When ZnS (space group P63/mmc, hexagonal) is calculated with WC, the E_f is -0.55 eV/atom. Experiment gives ZnS (F-43m) a formation enthalpy of -205.98 kJ/mol (298 K, more stable of two crystalline forms).

We ran rSCAN on ScY2InO6 (space group R3, rhombohedral) and found that its m_e* is 0.49 m_e.

We ran LDA on BiSbO4 (space group Cmmm, orthorhombic) ((001) biaxial strain, ε = -0.8%) and found that its m_e* is 0.37 m_e.

We ran LDA on SnSiO4 (space group P21/c, monoclinic) (+2% uniaxial deformation along [100]) and found that its cell volume per atom is 9.8 Å³ per atom.

When W3MoS8 (space group P-6m2, hexagonal) is calculated with MS2, the calculated band gap is 0.88 eV. In experiments on Mo0.25W0.75S2 (alloy, P63/mmc), the optical gap is 1.9 eV (1 layer, reflectance contrast at room temperature).

We ran optB88-vdW on NiMoSi (space group P-62m, hexagonal) (pressurized to 3 GPa) and found that its density of states N(E) averaged over approximately E_F ± 0.2 eV is 0.912 states/eV per atom.

We ran r2SCAN on half-Heusler YPtSb and found that its lowest q = 0 optical phonon frequency ν_opt (minus sign if imaginary) is 124.8 cm-1.

When NaBaFeO3 (space group Cmce) is calculated with r2SCAN, the magnetization M is 0.00 μB per atom.

We ran PET-OMAD-S (machine-learned potential) on MgZnSi2O6 (space group R3) (-3.6% uniaxial strain along [11-20]) and found that its cell volume per atom is 8.8 Å³ per atom.

When Rb4SrSe2F2 (space group P4/mmm, tetragonal) is calculated with PET-MAD-S 1.6+D3(BJ) (machine-learned potential), the cell volume per atom is 42.7 Å³ per atom.

We ran PBE on GaAlN2 (space group P3m1, trigonal) ((0001) biaxial strain, ε = +0.5%) and found that its harmonic mean of the directional hole effective masses is 0.798 m_e.

We ran r2SCAN+SOC on CdHgSTe (space group P4/mmm, tetragonal) and found that its density of states N(E) averaged over approximately E_F ± 0.2 eV is 0.212 states/eV per atom.

When quartz (SiO2) (space group P3221, trigonal) is calculated with r2SCAN, the ΔE (vs. C2/c phase) is -7.75 meV per atom.

When TiO2(B) (space group C2/m) (-0.75% uniaxial strain along [010]) is calculated with Buckingham (force field), the elastic strain energy is 0.632 meV per atom and the tension-positive uniaxial stress is -2.283 GPa.

We ran PBE on hexagonal MoP and found that its density of states N(E) averaged over approximately E_F ± 0.2 eV is 0.404 states/eV per atom and its Fermi-surface average of v_F is 6.046 10⁵ m/s.

We ran PBEsol on TaVC2 (space group P-6m2) (at 3 GPa) and found that its D(E_F) is 0.408 states/eV per atom and its Fermi-surface average of v_F is 4.508 10⁵ m/s.

We ran PBE on Ba6SrV10 (space group R-3m, rhombohedral) and found that its cell volume per atom is 30.4 Å³ per atom.

We ran optB88-vdW on VMo2S3Se3 (space group P3m1, trigonal) and found that its E_f is -0.91 eV/atom.

We ran SevenNet-l3i5 (machine-learned potential) on NbV2W3 (space group Cmmm) and found that its lowest q = 0 optical phonon frequency ν_opt (minus sign if imaginary) is 44.97 cm-1.

We ran PBEsol on Ru3IrO8 (space group Cmmm, orthorhombic) and found that its density of states N(E) averaged over approximately E_F ± 0.4 eV is 0.557 states/eV per atom.

We ran PBEsol on a free-standing 2D crystal of TiS2 (at the lattice parameters of TiSe2) and found that its calculated band gap is 0.21 eV.

We ran PBE on Ta3CN2 (space group Amm2, orthorhombic) ((001) plane strained biaxially by -1.5%, remaining dimensions unchanged) and found that its avg. NN distance r_NN is 2.086 angstrom, its d_min(Ta–first shell) is 2.036 angstrom and its longest Ta bond length in the first coordination shell is 2.170 angstrom.

We ran PBE on AgNiCu2Al4 (space group Pmmm, orthorhombic) ((001) biaxial strain, ε = +1.5%) and found that its cell volume per atom is 14.0 Å³ per atom.

We ran WC on Fe2Ir3PdNi2 (space group Pmm2, orthorhombic) (remark: not the ground state) and found that its density of states N(E) averaged over approximately E_F ± 0.2 eV is 1.057 states/eV per atom, its spin polarization around the Fermi energy is -5.16 % and its largest local magnetic moment (spin contribution) is 2.918 μ_B.

When B2 TlCl is calculated with PBEsol, the harmonic mean of the directional hole effective masses is 0.352 m_e. Measurements on TlCl (Pm-3m) find a hole mass of 0.58 m_e (CsCl structure, along parallel, polaron mass, X point).

We ran PET-MAD-S 1.6+D3(BJ) (machine-learned potential) on Ca2PbSnF8 (space group P4mm, tetragonal) and found that its cell volume per atom is 14.9 Å³ per atom.

We ran SevenNet-l3i5 (machine-learned potential) on CuNbO3 (space group R-3c, rhombohedral) (-1% uniaxial deformation along [11-20]) and found that its cell volume per atom is 11.4 Å³ per atom. As measured, unstrained CuNbO3 (C2/m) has a volume of 13.54 Å³/atom (diffraction).

When MoWS3Se (space group Pm) is calculated with PBEsol, the calculated lowest direct band-gap energy E_dir is 1.490 eV.

We ran SevenNet-l3i5 (machine-learned potential) on ReNi2Si (space group Fm-3m, cubic) (remark: without LO-TO splitting) and found that its highest Γ-point phonon frequency is 175 cm-1.

When monoclinic HfO2 (space group P21/c, monoclinic) ((001) plane strained biaxially by -2.25%, remaining dimensions unchanged) is calculated with PBEsol, the m_e* is 1.09 m_e.

We ran optB88-vdW on MoReS2Se2 (space group P-6m2, hexagonal) (+0.75% uniaxial deformation along [11-20]) and found that its calculated band gap is 0.00 eV.

We ran rigid-ion Morse (force field) on Mg4ZnO5 (space group I4/m) (-2% biaxial strain in the (001) plane) and found that its elastic strain energy is 8.555 meV per atom and its mean biaxial stress (tension positive) is -7.643 GPa.